Simulation summary

| Compound | Space group | System | Functional | Remark | Result | expt. |
|---|---|---|---|---|---|---|
| KRbH2 | P4/mmm | O substituting for H, 25% O | HSE06 hybrid DFT | - | calculated widest gap near the Fermi level 4.420 eV; calculated gap between filled and empty levels 0.024 eV; net spin moment of the cell 1 μB; largest spin moment on one atom 0.685 μB | - |
| ordered Sb2S1.5Se1.5 | Pm, no. 6 | neutral missing Se atom (site 5 of 6), periodic cell with 40 atoms | HSE06@PBE | - | calculated widest gap near the Fermi level 0.714 eV; calculated gap between filled and empty levels 0.714 eV | Sb2S1.5Se1.5 (alloy, Pnma): band gap = 1.33 eV (nanostructure, optical absorption) |
| Cd2S3Te3Zn4 | Cm, no. 8 | - | HSE06@PBE | - | calculated widest gap near the Fermi level 1.396 eV; calculated gap between filled and empty levels 1.396 eV | - |
| CdSSeZn | P3m1, no. 156 | neutral missing Se atom (next to 4 Zn), periodic cell with 36 atoms | HSE06@PBE | - | calculated widest gap near the Fermi level 1.644 eV; calculated gap between filled and empty levels 1.644 eV | Cd0.5Zn0.5S0.5Se0.5 (wurtzite, P63mc): band gap = 2.43 eV (film, 300 K, optical transmission) |
| ordered WS0.25Se1.75 | P3m1, no. 156 | Bi on the Se site (site 2 of 7), 1/21 substitution | HSE06 hybrid DFT | doubtful: the moment doesn't fit the electron count, so bands are partly filled on this k-mesh | calculated widest gap near the Fermi level 0.545 eV; calculated gap between filled and empty levels 0.000 eV; net spin moment of the cell 0.500 μB; largest spin moment on one atom 0.155 μB | - |
| 2H-tungsten diselenide | - | As on the Se site, 1/16 substitution | r2SCAN meta-GGA | - | calculated widest gap near the Fermi level 0.845 eV; calculated gap between filled and empty levels 0.000 eV | WSe2 (P63/mmc): band gap = 1.2 eV (n-type) |
| luzonite-type Ga0.75In0.25P | - | - | PBE+D4 | - | calculated widest gap near the Fermi level 1.252 eV; calculated gap between filled and empty levels 1.252 eV | - |
| GaAl6As7 | Cm | neutral Ga-on-Al antisite (site 2 of 6), 42-atom cell | HSE06@PBE | doubtful | calculated widest gap near the Fermi level 1.899 eV | - |
| HfTiO4 | Pmc21 | - | PBE0 | - | calculated widest gap near the Fermi level 5.069 eV; calculated gap between filled and empty levels 5.069 eV | HfTiO4 (orthorhombic, Pbcn): optical gap = 3.42 eV (film, as deposited, indirect allowed transition, XPS Hf:Ti 0.48:0.52, optical absorption) |
| In2SeS | - | Sb substituting for Se in a sheet, 11.1% Sb | DFT (PBEsol) | - | calculated widest gap near the Fermi level 1.193 eV; calculated gap between filled and empty levels 0.000 eV | - |
| Hg2STe3Zn2 | Pm, no. 6 | - | HSE06 hybrid DFT | - | calculated widest gap near the Fermi level 0.249 eV; calculated gap between filled and empty levels 0.249 eV | - |
| Ge2Si5 | Cm | neutral Ge-on-Si antisite (site 2 of 10), 42-atom cell | DFT-LDA | - | calculated widest gap near the Fermi level 0.452 eV; calculated gap between filled and empty levels 0.452 eV | - |